According to rSCAN, the aluminum gallium phosphide AlGa₃P₄ (P4̄3m, cubic) has a volume per atom of 20.5 Å³ per atom.

At the MACE-MPA-0+D3(BJ) (machine-learned potential) level, the indium gallium arsenide In₄GaAs₅ (R3m, rhombohedral) shows a volume per atom of 27.6 Å³ per atom.

At the PBEsol level, intermetallic NbMo₂ (Fmmm, orthorhombic) shows a volume per atom of 15.9 Å³ per atom.

According to rev-vdW-DF2, CdCl2-type nickel chloride has a volume per atom of 19.4 Å³ per atom. When it is measured, the volume is 20.31 Å³/atom (diffraction).

At the PET-OMat-S (machine-learned potential) level, InAl4P5 (R3m) shows a volume per atom of 21.9 Å³ per atom.

According to r²SCAN+D3(BJ)-ATM, CCaFKO₃ (P6̄m2, hexagonal) has a volume per atom of 14.1 Å³ per atom. When it is measured, the volume is 14.32 Å³/atom (293 K, diffraction).

At the MACE-MPA-0 (machine-learned potential) level, the indium aluminum phosphide In₃AlP₄ (Cm, monoclinic) shows a volume per atom of 25.1 Å³ per atom.

According to SevenNet-0+D3(BJ) (machine-learned potential), the strontium zirconium tin oxide Sr₄ZrSn₃O₁₂ (P4/m, tetragonal) has a volume per atom of 13.7 Å³ per atom.